Computed values

vanadium cadmium nitride (V<sub>3</sub>CdN<sub>2</sub>) (P6<sub>3</sub>/mmc)
functional: SevenNet-0 (machine-learned potential)
atomic volume: 11.7 Å³ per atom

Ta-Ru-Pd compound Ta<sub>3</sub>Ru<sub>3</sub>Pd<sub>2</sub> (Pmmm), ε<sub>biax</sub> = -1.5% in the (100) plane
functional: PET-OMat-S (machine-learned potential)
atomic volume: 15.4 Å³ per atom

Pb4H6Cl10Si4 (P-1), at 1.5 GPa
functional: PET-MAD-S 1.6+D3(BJ) (machine-learned potential)
atomic volume: 22.0 Å³ per atom

Pt-Ni-Cu compound Pt<sub>4</sub>NiCu<sub>3</sub> (P4/mmm), uniaxial strain ε = +3% along [100]
functional: r2SCAN
atomic volume: 13.5 Å³ per atom

Pt-Cu-Al compound Pt<sub>4</sub>CuAl<sub>3</sub> (P2/m)
functional: optB86b-vdW
atomic volume: 14.3 Å³ per atom

zirconium(IV) telluride (P6<sub>3</sub>mc)
functional: HSE06+D3(BJ)
atomic volume: 28.5 Å³ per atom

AsCu<sub>3</sub>Se<sub>4</sub> (P-43m), uniaxial strain ε = -1% along [001]
functional: PBEsol
atomic volume: 21.1 Å³ per atom

Ir-Pd compound IrPd<sub>2</sub> (I4/mmm), under 4 GPa pressure
functional: r2SCAN
atomic volume: 14.5 Å³ per atom

cubic calcium metastannate
functional: rigid-ion Morse (force field)
atomic volume: 12.9 Å³ per atom
experimental value: volume = 10.97 Å³/atom (diffraction)

BaMg2Si2O7 (C2/c), +1.5% biaxial strain in the (001) plane
functional: r2SCAN
atomic volume: 13.4 Å³ per atom
experimental value: unstrained BaMg2Si2O7 (C2/c): volume = 13.19 Å³/atom (diffraction)

hafnium(IV) sulfide (Pa-3)
functional: HSE06+D3
atomic volume: 20.2 Å³ per atom

β-indium(II) selenide, uniaxial strain ε = +2% along [0001]
functional: optPBE-vdW
atomic volume: 32.1 Å³ per atom

cadmium tin selenide (CdSn<sub>4</sub>Se<sub>5</sub>) (I4/m), ε<sub>biax</sub> = +1.5% in the (001) plane
functional: r2SCAN
remark: doubtful: the cells may differ in a second way, such as a distortion that only some of them made, so their differences needn't come from the stated change
atomic volume: 27.7 Å³ per atom

O<sub>6</sub>Si<sub>2</sub>Ti (C222), under 5 GPa pressure
functional: PET-OMat-S (machine-learned potential)
atomic volume: 15.3 Å³ per atom

Kr (Im-3m), at 2 GPa
functional: rVV10
atomic volume: 35.2 Å³ per atom

C15 Co<sub>2</sub>Nb, uniaxial strain ε = -3.6% along [111]
functional: r2SCAN-L
atomic volume: 12.3 Å³ per atom
experimental value: unstrained Co2Nb (Fd-3m): volume = 12.95 Å³/atom (diffraction)

cesium iron fluoride (CsFeF<sub>6</sub>) (R-3)
functional: MS1
atomic volume: 17.9 Å³ per atom

hexagonal yttrium disilicide, uniaxial strain ε = -2% along [0001]
functional: HSE06
atomic volume: 18.6 Å³ per atom
experimental value: unstrained YSi2 (P6/mmm): volume = 17.71 Å³/atom (diffraction)

Hf-Zr-In compound HfZr<sub>6</sub>In (Cmmm), ordered variant in Cmmm
functional: PBEsol
remark: doubtful: it relaxed to a cell whose proportions differ from the given one's by over 8%
atomic volume: 21.9 Å³ per atom

WTi3S4Se4 (R3m)
functional: PBEsol
atomic volume: 19.4 Å³ per atom

Ni-Au-In compound NiAuIn (Imma), uniaxial strain ε = +0.8% along [010]
functional: PBEsol
atomic volume: 18.0 Å³ per atom

Cl<sub>2</sub>H<sub>5</sub>N (Imm2)
functional: r2SCAN+D3(BJ)
atomic volume: 13.4 Å³ per atom

Nb-Mo compound NbMo<sub>8</sub> (I4/mmm), ε<sub>biax</sub> = -1% in the (001) plane
functional: r2SCAN
atomic volume: 15.7 Å³ per atom

In3B3N4As2 (Amm2)
functional: r2SCAN+rVV10
atomic volume: 16.5 Å³ per atom

STe<sub>5</sub>Zn<sub>6</sub> (P3m1), ε<sub>biax</sub> = -1.5% in the (10-10) plane
functional: PET-OMat-S (machine-learned potential)
atomic volume: 27.5 Å³ per atom

LiNaO<sub>6</sub>TeTi (R3)
functional: r2SCAN
atomic volume: 11.6 Å³ per atom

U-Pt-Sn compound UPt<sub>2</sub>Sn (P6<sub>3</sub>/mmc), ε<sub>biax</sub> = +2.4% in the (0001) plane
functional: LDA
atomic volume: 20.9 Å³ per atom

hafnium scandium copper silicide (HfScCu<sub>2</sub>Si<sub>2</sub>) (P2<sub>1</sub>/m), ε<sub>biax</sub> = +2.4% in the (100) plane
functional: PBEsol
atomic volume: 15.5 Å³ per atom

Ba3Bi2S7 (I4/mmm)
functional: MACE-MPA-0 (machine-learned potential)
atomic volume: 30.4 Å³ per atom

ordered Zn<sub>0.875</sub>Hg<sub>0.125</sub>Se<sub>0.875</sub>Te<sub>0.125</sub> (P3m1)
functional: r2SCAN
atomic volume: 24.3 Å³ per atom

barium scandium oxide (Ba<sub>3</sub>ScO) (Pm-3m)
functional: WC
atomic volume: 32.1 Å³ per atom

N<sub>2</sub>OScTa (Fmmm)
functional: PBEsol
atomic volume: 11.5 Å³ per atom